First-principles data

Crystal	Symmetry	System	Theory	Remark	Formation energy [eV per atom]	experiment
CuInO₂	#160	-	GGA-PBE	-	-0.9	-
Ga2AlAs3	P63mc	-	r²SCAN	-	-0.5	-
HfTiO4	C2/m	-	r²SCAN	doubtful: it includes the strain energy of another functional's geometry	-3.5	HfTiO4 (orthorhombic alpha-PbO2 type, disordered, Pbcn): formation enthalpy = -2034 kJ/mol (powder, 298 K, oxide-melt solution calorimetry with tabulated oxide enthalpies)
InGaP₂	#156	-	r²SCAN	-	-0.4	-
Mg₃Sn₂O₅	#71	-	r²SCAN	doubtful: it includes the strain energy of another functional's geometry	-2.2	-
Na₅LiF₆	#12	-	GGA-PBEsol	doubtful: it includes the strain energy of another functional's geometry	-2.7	-
TiTaMo₂	#47	-	LAK	doubtful: it includes the strain energy of another functional's geometry	0.0	-
Co₂GeSi	#31	-	PET-OMat-S (machine-learned potential)	-	-0.3	-
OsSi	Pm-3m	-	LDA	-	-0.4	OsSi (P213): formation enthalpy = -65.2 kJ/mol (298 K)
zinc blende SiGe	#216	-	PBE+D2	doubtful: it includes the strain energy of another functional's geometry	0.0	-
GaTaC₂	#186	-	GGA-PBEsol	-	0.3	-
ScIrPd	#74	-	rSCAN	doubtful: it includes the strain energy of another functional's geometry	-0.7	-
LiScN₂Cl₂	#14	-	GGA-PBE	-	-1.3	-
PtIrSi₂	#6	-	GGA-PBEsol	-	-0.8	-
HfTi₃Si₄	#31	ordered Pmn21 structure with 40% unlike-atom pairs	LAK	doubtful: it includes the strain energy of another functional's geometry	-0.7	-
CoFe	#67	-	GGA-PBE	-	0.0	-